[HSE06] ordered LaIn0.5Ga0.5CO in P3m1: calculated lowest direct bandgap = 2.305 eV
[PBEsol] ThCu2As2 in P-3m1, on the lattice of ThCu2P2: C11 = 257.3 GPa, C12 = 122.9 GPa, C13 = 123.2 GPa, C33 = 256.3 GPa, C44 = -60.94 GPa
[HSE06] CaK2Se2 in P-3m1, +1.6% biaxial strain in the (10-10) plane, other dimensions held: calculated lowest direct bandgap = 2.912 eV, energy difference ΔE with respect to the unstrained lattice = 2.375 meV per atom, half-trace of the in-plane stress tensor (compression negative) = 0.711 GPa
[optB88-vdW] InB2N3 in P63/m: orientationally averaged effective hole mass (harmonic average) = 1.664 m_0
[r2SCAN+D3(BJ)] ordered Bi4Te0.5Se1.5S in Pm: ΔHf = -0.30 eV/atom
[PBEsol] NiTi austenite: V/N = 13.1 Å^3/atom; vs experiment: NiTi (P21/m): volume 13.69 Å³/atom (diffraction)
[r2SCAN] La4PdO7 in C2/m, +1% uniaxial strain along [001], other dimensions held: calculated energy gap = 0.68 eV
[MACE-MPA-0 (machine-learned potential)] Sr2PdLiAs2 in Pmmn: V/N = 23.8 Å^3/atom
[r2SCAN+D4] C16H6Cl2N4 in P21/c, at 1.5 GPa: conduction-band effective mass = 2.02 m_0
[GLLB-SC] WOBr4 in I4, -2.25% biaxial strain in the (001) plane: orientationally averaged effective hole mass (harmonic average) = 0.790 m_0
[HSE06] Tl2PdF3Br in Amm2, +4.5% shear strain between [001] and [100]: conduction-band effective mass = 0.83 m_0
[r2SCAN+rVV10] U3Si in I4/mcm, +2.4% biaxial strain in the (100) plane: DOS within ~0.2 eV of EF = 1.918 states/eV per atom, energy difference ΔE with respect to the unstrained lattice = 21.37 meV per atom, half-trace of the in-plane stress tensor (compression negative) = 7.226 GPa
[LDA] PtAgF6 in R-3: ΔHf = -1.52 eV/atom
[MS1] ThSnTe3 in P21/m: V/N = 33.6 Å^3/atom
[r2SCAN] La2Cu2PbSn in P-6m2, -0.8% biaxial strain in the (0001) plane: V/N = 25.3 Å^3/atom
[LDA] trigonal BaSi2 in P-3m1, +1.5% biaxial strain in the (11-20) plane, other dimensions held: DOS within ~0.2 eV of EF = 0.318 states/eV per atom, mean magnitude of the group velocity on the Fermi surface = 5.540 10⁵ m/s